## PbTi(BO3)2 [R-3]
DFT-r2SCAN results
shear modulus G: 55 GPa
elastic modulus (E): 143 GPa

## Cd2Sn2SbAs3 [C2], (001) surface
r2SCAN+rVV10 results
surface energy σ: 0.65 J m-2

## magnesium vanadium oxide Mg5VO6 [C2/m]
r2SCAN+U results
maximum local moment m_max: 2.24 Bohr magnetons
saturation magnetization: 0.00 T
E(lowest non-FM order) − E(FM): -4 meV per magnetic atom

## Heusler Co2FeGe(211) surface
DFT-r2SCAN results
surface energy σ: 2.26 J m-2

## Co3B [Pnma]
DFT-r2SCAN results
ρ_calc: 8.43 g cm⁻³
ΔE vs. competing phases: 39 meV per atom
cohesive energy (E_coh): 5.20 eV atom⁻¹
density of states at the Fermi level: 0.78 per eV per atom
experiment: density = 8.131 g/cm³ (X-ray)

## AgBi3O6 [P2/m]
DFT-r2SCAN results
incompressibility: 86 GPa

## Nb2InC MAX phase [P63/mmc]
phonons alone in r2SCAN, at 300 K results
electronic mean free path ℓ at T = 300 K calculated with r²SCAN: 6.6 nm

## indium trifluoride(11-23) surface [R-3c]
r2SCAN+rVV10 results
surface energy σ: 0.75 J m-2

## monoclinic digallium trisulfide [Cc]
DFT-r2SCAN results
shear modulus G: 27 GPa
elastic modulus (E): 65 GPa

## Sc4HfN4 [R-3m]
DFT-r2SCAN results
incompressibility: 165 GPa

## gadolinium cobalt zinc boride GdCo3ZnB [P6/mmm]
DFT-r2SCAN results
formation energy from the elements: -0.27 eV atom⁻¹

## LuYO2(O2) [Cm]
an optimally tuned hybrid (PBE-based) results
optimally tuned α_SR: 34.0 %
spread of the Wannier function used for tuning: 1.97 Å²

## silver indium selenide AgIn5Se8 [P-42m]
DFT-r2SCAN results
optical dielectric constant calculated with r2SCAN: 7.11

## MgB4 [Pnma]
r2SCAN+rVV10, at 300 K with vibrations results
r2SCAN volume at 300 K including vibrational effects: 8.99 Å3/atom
experiment: volume = 9.04 Å³/atom (diffraction)

## Be2GeSiAs4 [I-4]
r2SCAN's bands fitted to HSE06's (with spin-orbit coupling) results
E_g used (HSE06+SOC): 1.15 eV

## strontium copper oxide Sr4Cu2O7 [P2_1/c]
DD-RSH-CAM with spin-orbit coupling results
calculated bandgap energy: 3.27 eV

## intermetallic Co3GaAl3 [R-3m]
DFT-r2SCAN results
formation energy from the elements: -0.35 eV atom⁻¹

## silver cadmium gallium telluride AgCdGaTe3 [I-42d]
DFT-r2SCAN results
shear modulus G: 16 GPa
elastic modulus (E): 43 GPa

## Ca4Ru6O19 [I23], no spin
DFT-r2SCAN results
ρ_calc: 4.88 g cm⁻³
cohesive energy (E_coh): 5.12 eV atom⁻¹
density of states at the Fermi level: 0.697 per eV per atom

## Bi4O4Se3 [Cm]
r2SCAN+rVV10 results
ρ_calc: 8.81 g cm⁻³
ΔE vs. competing phases: 55 meV per atom
cohesive energy (E_coh): 3.66 eV atom⁻¹

## alpha-BIBO [C2]
DFT-HSE06 results
HSE06 bulk modulus: 53 GPa
shear modulus (HSE06): 29 GPa
elastic modulus E at the HSE06 level: 73 GPa
experiment: bulk modulus = 38 GPa (high-pressure powder XRD)

## SbScSe3 [R3m]
r2SCAN+rVV10 results
shear modulus G: 23 GPa
elastic modulus (E): 58 GPa

## GeS4Zn2 [I-4], wavelength: 580, thickness: 500, diameter: 5, bias: 0, gap: HSE06, bands: semilocal
a photodiode's simulation (drift-diffusion, with HSE06's gap and AMSET on r2SCAN's bands) results
remark: for evenly absorbed light, since the calculation absorbs none
bandwidth (BW) as a photodiode: 15.33 GHz
photocurrent density at saturation: 4991.0 A/cm²

## rhombohedral alite (C3S)
DFT-r2SCAN results
ρ_calc: 3.09 g cm⁻³
ΔE vs. competing phases: 52 meV per atom
cohesive energy (E_coh): 6.04 eV atom⁻¹
experiment: density = 3.224 g/cm³ (hexagonal)

## HO5PSn [P-1]
G0W0 with the Bethe-Salpeter equation (from r2SCAN) results
calculated optical energy gap from BSE on top of G0W0: 6.04 eV
G0W0-BSE energy of the first direct exciton: 6.04 eV
calculated E_b of the optical-gap exciton: 0.76 eV

## intermetallic BaCdIn [C2/m]
DFT-r2SCAN results
phonon-limited resistivity at 300 K along the most conductive direction (r2SCAN): 54.70 micro-ohm cm

## intermetallic Fe4Ni [R-3m]
DFT-r2SCAN results
width of the hyperbolic energy window: 0.00 eV
chroma C*: 4
CIELAB lightness: 79
a* value: 3
CIELAB yellow-blue coordinate b*: 3
minimum ħω_p over polarizations: 6.75 eV

## magnesium beryllium selenide MgBe2Se3 [Cc]
DFT-r2SCAN results
net magnetization: 0.00 μB/atom

## Ge3SiTi2 [Amm2]
DFT-r2SCAN results
shear modulus G: 88 GPa
elastic modulus (E): 211 GPa

## intermetallic Ta5GaSn2(321) surface [I4/mcm]
DFT-r2SCAN results
workfunction: 4.45 eV

## calcium aluminum antimonide Ca3AlSb3 [Pnma]
DFT-r2SCAN results
optical dielectric constant calculated with r2SCAN: 10.19

## holmium platinum boride Ho2Pt8B [Amm2], (011) facet
DFT-r2SCAN results
surface energy σ: 1.60 J m-2